DFT results

Within PET-OMAD-S (machine-learned potential), GaB3N4 (P-43m) is found to have a V/N of 7.1 Å³/atom.
Within DFT (r2SCAN), γ′-tetracobalt nitride (biaxially strained by +3% in the (111) plane) is found to have a near-Fermi-level density of states (DOS, window half-width ≈ 0.2 eV) of 0.875 states/eV per atom, a spin polarization near the Fermi level of -77.97 %, a maximum local spin moment of 2.113 Bohr magnetons, a strain energy of 16.80 meV atom⁻¹ and a mean in-plane stress (negative in compression) of 9.105 GPa. Experimentally, Co4N (Pm-3m) has an ordered moment of 1.43 μB (film, for Co, 300 K, XMCD).
SrCa2P2 (P-3m1) was studied in DFT (r2SCAN), where its lattice constant a equals 4.706 Å, its c lattice constant equals 7.493 Å, its mass density equals 2.655 g/cm3 and its avg. NN distance rNN equals 2.924 Å.
Within DFT (PBEsol), CuAuAl₂S₄ (No. 82) is found to have a me* of 0.18 m0.